LaTi2Al20 (space group Fd-3m) by PBE → total magnetic moment per atom 0.00 μB/atom
hexagonal FeGe (space group P6/mmm) by r2SCAN (remark: in its own antiferromagnetic order) → total magnetic moment per atom 0.00 μB/atom [lab value: FeGe (P213): net moment = 0.5 μB/atom (on a bulk sample)]